Simulation summary

We ran revPBE on GdScO3 (space group Pnma) and found that its atomic volume is 13.0 Å^3/atom. As measured, GdScO3 (Pnma) has a volume of 12.47 Å³/atom (diffraction).

When OsO₄ (space group C2/c, monoclinic) is calculated with revPBE (remark: it relaxed far from the starting structure), the atomic volume is 36.1 Å^3/atom. Experiment gives OsO4 (C2) a volume of 16.43 Å³/atom (diffraction).

We ran LDA on LuMnO3 (space group P63cm) and found that its theoretical band gap is 0.52 eV. Measurements on it find a band gap of 1.1 eV (single crystal, onset of optical conductivity).

We ran r²SCAN+rVV10 on MnB₄ (space group P2₁/c, monoclinic) and found that its formation energy per atom is -0.25 eV/atom.

We ran rVV10 on PrAlO₃ (space group R-3c, rhombohedral) and found that its unit-cell edge length a is 5.420 Å and its lattice parameter c is 13.132 Å. In experiments on it, a = 5.334, c = 12.984 Å (neutron powder diffraction).

We ran B3LYP on zincblende AgI and found that its atomic volume is 38.8 Å^3/atom. In experiments on it, the volume is 34.31 Å³/atom (diffraction).

We ran BLYP on tetragonal Ru₂Ge₃ and found that its unit-cell edge length a is 5.880 Å and its lattice parameter c is 9.610 Å. Experiment gives it a = 5.67, c = 9.184 Å (diffraction).

We ran PBE on Eu₂ZnGe₂OS₆ (space group P-42₁m, tetragonal) and found that its formation energy per atom is -1.24 eV/atom.